Simulation summary

Compound, Symmetry, System, Theory, Remark, Result, measured
gray tin (elemental tin), -, -, SCAN, -, V/N 35.3 Å³/atom, volume = 34.19 Å³/atom (diffraction)
KLaHf2O6, #225, -, SevenNet-l3i5 (machine-learned potential), -, ΔH_f -3.21 eV per atom, -
post-perovskite gallia, -, -, DFT-PBEsol, -, ΔH_f -1.71 eV per atom, "Ga2O3 (monoclinic, C2/m): formation enthalpy = -1089.1 kJ/mol (298 K)"
perovskite rubidium manganese trifluoride, #221, -, DFT-PBE, -, V/N 15.8 Å³/atom, -
HfZr3O8, #12, -, DFT-PBEsol, -, a 9.686 Å; unit-cell parameter b 6.464 Å; c-axis length 4.843 Å; ρ 6.355 g/cc; mean nearest-neighbor separation 2.085 Å; β (conventional cell) 90.06 degrees, -
Ga3Al, I4/mmm, -, r²SCAN+rVV10, -, average DOS within approximately ±0.2 eV of the Fermi level 0.394 states/eV per atom; mean Fermi velocity ⟨v_F⟩ 14.81 10⁵ m/s, -
In8P7As, #8, -, PET-MAD-S 1.6 (machine-learned potential), -, ΔH_f -0.38 eV per atom, -
GaAsP2, -, "ultrathin sheet, uniaxially strained by -0.75% along a shortest lattice vector", DFT-r2SCAN, doubtful, E_vac − E_CBM 5.26 eV, -
InScAlN3, #156, -, DFT-r2SCAN, -, V/N 10.8 Å³/atom, -
fluorite-type nickel disilicide, -, -, DFT-PBEsol, -, average DOS within approximately ±0.2 eV of the Fermi level 0.305 states/eV per atom; mean Fermi velocity ⟨v_F⟩ 6.836 10⁵ m/s, -
In2GaAlO6, #8, -0.5% biaxial strain parallel to (100), DFT-PBE, doubtful, directionally averaged hole effective mass (harmonic mean) 3.785 mₑ, -
MnP-type platinum monogermanide, -, -2.4% biaxial strain parallel to (001), DFT-PBEsol, -, maximum first-shell bond length around germanium 2.664 Å; lattice strain perpendicular to the (001) planes 2.818 %, -
AgCu3O2, #64, -1% [100] uniaxial strain, CHGNet 0.3.0 (machine-learned potential), -, V/N 14.4 Å³/atom, -
tantalum digermanide (TaGe2), #139, P = 9 GPa, DFT-r2SCAN, doubtful, mean Fermi velocity ⟨v_F⟩ 7.558 10⁵ m/s, -
In2GaAlS6, #146, "ordered, space group R3, 12% unlike pairs", r²SCAN+rVV10, doubtful: it includes the strain energy of another functional's geometry, ΔH_f -0.90 eV per atom, -
Cu3Cr2MnO6, C2/m, -, DFT-r2SCAN, -, magnetic moment 0.83 Bohr magnetons per atom, -
Pb2ZrSnO6, #25, -, DFT-PBE, -, electron effective mass m* 0.46 mₑ, -
AuIn4, #68, -, DFT-r2SCAN, -, a 6.429 Å; unit-cell parameter b 12.07 Å; c-axis length 6.426 Å; ρ 8.741 g/cc; mean nearest-neighbor separation 2.860 Å; distance from gold to the closest atom in its first coordination shell 2.860 Å, -
NbC, P-6m2, -, DFT-PBEsol, -, ΔH_f -0.21 eV per atom, "NbC (face-centred cubic, Fm-3m): formation enthalpy = -140.6 kJ/mol"
TiSiC2, #156, -, DFT-PBEsol, doubtful: it includes the strain energy of another functional's geometry, ΔH_f -0.12 eV per atom, -
La2Co2O3Se2, #139, ↑↓↑↓ spin stacking of (101) planes, DFT-PBEsol, -, V/N 15.5 Å³/atom, "La2Co2O3Se2 (I4/mmm): volume = 16.73 Å³/atom (10 K, diffraction)"
Hf3TiCN3, #99, +1% biaxial strain parallel to (110), MACE-MPA-0 (machine-learned potential), -, E(ε) − E(0) 4.040 meV per atom; average in-plane stress (tensile positive) 5.548 GPa, -
Ga2AlN3, #156, "+2.4% strain along the [0001] axis, no transverse cell relaxation", DFT-PBEsol, -, E(ε) − E(0) 7.709 meV per atom; longitudinal stress in uniaxial tension (+) or compression (−) 9.347 GPa, -
Pb2HfNbO6, #123, [110]–[001] shear strain: +2.25%, CHGNet 0.3.0 (machine-learned potential), -, E(ε) − E(0) 0.430 meV per atom; tangential stress 0.765 GPa, -